First-principles data

With PBE+D3, we obtain for Mg3Al2Si3N8 (Pm) (remark: doubtful: it includes the strain energy of another functional's geometry) a ΔEf of -1.14 eV per atom. Calculations on CoCu2 (P-3m1) with PBE yield a near-Fermi-level density of states (DOS, window half-width ≈ 0.2 eV) of 0.760 states/eV per atom, an avg. Fermi velocity vF of 4.072 10⁵ m/s, a spin polarization near the Fermi level of -56.22 % and a largest atomic spin magnetic moment of 1.601 Bohr magnetons. With PBE, we obtain for ScCdInC2 (P-4m2) a lattice parameter a of 3.922 Å, a lattice parameter c of 5.638 Å, a crystallographic density Dx of 5.671 g cm⁻³, an average nearest-neighbour interatomic distance of 2.407 Å and an average distance from In to its 8 nearest neighbors of 2.617 Å. Calculations on the ordered NiGe0.5Si0.5 (010) surface (P21/m) (3.4-Å-thick slab) with PBE yield a vacuum work function of 4.53 eV. With PET-MAD-S 1.6 (machine-learned potential), we obtain for KYCdAs2 (Cmc21) an incompressibility of 47 GPa. With vdW-DF-cx, we obtain for the HfCoNiSi2 (100) surface (I-4m2) (3.7-Å-thick slab) a calculated band gap of 0.00 eV. With SCAN, we obtain for a neutral Ge vacancy (site 3 of 4) in Ge2Si5 (Cm) (42-atom cell, Si-rich) (remark: doubtful: it includes the strain energy of another functional's geometry) a formation energy E_f of 3.75 eV. Calculations on the hcp indium (0001) surface (P63/mmc) (10.5-Å-thick slab) with r2SCAN yield a calculated band gap of 0.00 eV. In the lab, bulk In (I4/mmm) shows a band gap of 0 eV (a metal, no gap). Calculations on a 2D sheet of ordered Sn0.5Ge0.5Se (Pmc21) (3 ML) with LDA yield an energy of cleavage of 0.47 J m⁻². With PBEsol, we obtain for the Al2InGa3Sb6 (10-10) surface (P31m) (6.6-Å-thick slab) an average nearest-neighbour interatomic distance of 2.650 Å, a film thickness measured between the outermost atomic centers of 5.101 Å and a minimum distance between any two atoms of 2.612 Å. Calculations on a film with its surfaces parallel to the (010) planes of calcium fluoride (CaF2) (t ≈ 8 Å, outermost F atoms replaced with Cl) with PBE yield an electron affinity χ of 3.36 eV. With r2SCAN+D3(BJ), we obtain for a 2D sheet of Hf2ZrS2Se4 (Cm) (thickness 1 layer) an IP of 6.08 eV. Calculations on Sc2AlGa3As6 (P31m) with PBEsol (remark: doubtful) yield a low-frequency dielectric constant of 15.2. With r2SCAN, we obtain for the LaAgO2 (11-20) surface (P63/mmc) (9.6-Å-thick slab) a calculated lowest direct bandgap of 2.698 eV. With r2SCAN, we obtain for NaTaO3 (R3c) a calculated lowest direct bandgap of 3.414 eV. In the lab, NaTaO3 (orthorhombic perovskite, Pnma) shows a band gap of 4.0 eV. With HSE03, we obtain for the ordered Sc0.75Al0.25N (010) surface (C2/m) (6.2-Å-thick slab) (remark: doubtful: the cells may differ in a second way, such as a distortion that only some of them made, so their differences needn't come from the stated change) a calculated band gap of 1.95 eV. With PBEsol, we obtain for the ordered Ge0.5Si0.5O2 (110) surface (C2221) (15.0-Å-thick slab) a surface formation energy of 0.97 J m⁻². Calculations on a film with its surfaces parallel to the (001) planes of HfTa2Ge2Si4 (~13 Å thick, indexed on the ordered crystal's axes, outermost Si replaced by Ga) with rSCAN yield a vacuum work function of 4.17 eV. Calculations on the tetragonal zirconium dioxide (101) surface (8.8-Å-thick slab) with PBEsol yield an IP of 6.81 eV. With PBE+D3(BJ), we obtain for a sheet of NbSe2 (P63/mmc) (4 layers) an energy of cleavage of 0.66 J m⁻². Calculations on CoAuSb4 (P2/m) with SevenNet-0 (machine-learned potential) yield a mean atomic volume of 23.8 Å³ per atom. Calculations on a neutral N vacancy (site 7 of 8) in SiGe5N8 (Pm) (28-atom cell, from the pure elements) with LDA (remark: doubtful: it includes the strain energy of another functional's geometry) yield a formation energy E_f of 3.24 eV. With PBE0@PBE, we obtain for alpha-cristobalite silicon dioxide (P41212) a calculated largest energy gap near the Fermi level of 8.133 eV and a calculated ε(lowest unoccupied) − ε(highest occupied) of 8.133 eV. As measured, SiO2 (amorphous, fused silica) has a band gap of 9.0 eV (298 K). Calculations on the (0001) surface of C40 TaSi2 (P6222) (11.0 Å film) with PBE yield a vacuum work function of 4.20 eV. In the lab, TaSi2 (P6222) shows a work function of 4.71 eV (298 K).